First-principles data

Boltzmann equation in r2SCAN run on Cu2SiTe3 (Pnma), temperature: 300 finished: average lattice thermal conductivity at 300 K from the Boltzmann transport equation with r2SCAN = 1.76 W/(m·K), 300 K lattice thermal conductivity (LTC) in the lowest-κ direction from r2SCAN Boltzmann transport calculations = 1.65 W/(m·K), κ_L,max/κ_L,min at 300 K (r2SCAN, BTE) = 1.18, mean fractional phonon linewidth at T = 300 K from r²SCAN Boltzmann transport calculations = 2.81 %, relative coherence contribution to the lattice thermal conductivity at 300 K (BTE, r2SCAN) = 6.85 %
r2SCAN run on Li5Mn3As4 (P-43m) finished: D_calc = 3.85 g cm⁻³, formation energy with respect to competing phases = 49 meV per atom, energy of cohesion = 3.09 eV atom⁻¹, total density of states (TDOS) at E_F = 0.26 per eV per atom
r2SCAN run on CaAlO(BO3) (Pccn) finished: static dielectric constant κ = 6.6
isotropic Eliashberg theory in r2SCAN run on Nb2B2C (R-3m) finished: isotropic Eliashberg T_c (r2SCAN) = 11.5 K
r2SCAN run on Ga2TaNb3O12 (C2/m), (001) surface finished: surface energy γ = 0.90 J/m^2
r2SCAN+U run on CoAlO3 (R3c) finished: volume per atom = 8.5 Å³/atom
r2SCAN run on Sr3Ni2O6 (I4/mmm) finished: formation enthalpy = -2.17 eV atom⁻¹
r2SCAN+U run on Ba3WO6 (P-1) finished: D_calc = 6.93 g cm⁻³, formation energy with respect to competing phases = 12 meV per atom
r2SCAN+U run on FeSi2O5 (Cccm) finished: magnetization M = 0.00 μB/atom
r2SCAN+rVV10 run on KVMoO6 (R3m) finished: formation enthalpy = -2.29 eV atom⁻¹
r2SCAN run on ThTiO4 (I4_1/a) finished: ε_inf = 4.80, lowest zone-centre optical mode frequency = 112 cm⁻¹, highest Γ-point phonon frequency including LO–TO splitting = 814 cm⁻¹, average polar-mode frequency ⟨ω⟩ = 189 cm⁻¹
r2SCAN run on ZrGe2O6 (P4_2/mnm) finished: magnetization M = 0.00 μB/atom
r2SCAN run on Cs4Hf3O7(O2) (P21/m) finished: calculated band gap = 3.64 eV
HSE06 run on BaThO3 (Pnma) finished: volume per atom = 18.1 Å³/atom; vs measured: BaThO3 (Pm-3m): volume 17.98 Å³/atom (diffraction)
r2SCAN run on SrCu9Al4 (I4/mcm) finished: D_calc = 6.32 g cm⁻³, formation energy with respect to competing phases = -9 meV per atom, energy of cohesion = 3.91 eV atom⁻¹, total density of states (TDOS) at E_F = 0.41 per eV per atom
r2SCAN run on Mo4TcSi3 (I4/mcm) finished: formation enthalpy = -0.40 eV atom⁻¹